Calculated properties

Crystal & Space group & Case & lab value & Theory & Remark & Atomic volume [A^3/atom] \\
\hline
Hg$_4$Mg$_3$Se$_7$ & #160 & R3m ordering, 29% unlike pairs & - & SevenNet-0 (machine-learned potential) & - & 29.2 \\
Al$_9$PdAg$_5$ & #146 & - & - & EAM (force field) & - & 19.0 \\
MoSi4C5 & R3m & +0.5% biaxial strain in the (0001) plane & - & DFT (PBEsol) & - & 10.9 \\
C40 TiSi2 & P6222 & - & TiSi2 (Fddd): volume = 14.14 Å³/atom (diffraction) & DFT (r2SCAN) & - & 14.0 \\
BaBiS3 & Pm-3m & - & - & hybrid DFT (HSE06) & - & 28.0 \\
Mo$_3$V & #225 & - & - & SG4 & - & 14.7 \\
V2Ta4C3N3 & P3m1 & - & - & DFT (PBEsol) & - & 10.2 \\
hcp Sc & #194 & - & volume = 24.81 Å³/atom (diffraction) & DFT (r2SCAN) & - & 24.9 \\
MnBeS$_2$ & #122 & - & - & DFT (PBEsol) & - & 16.6 \\
CuZrMg & #129 & - & - & HISS & - & 19.0 \\
Ca2FePbO6 & I4/m & - & - & DFT (PBEsol) & not the ground state & 12.0 \\
Ag$_4$Au$_5$Sb & #156 & P = 8 GPa & - & SOGGA & - & 18.4 \\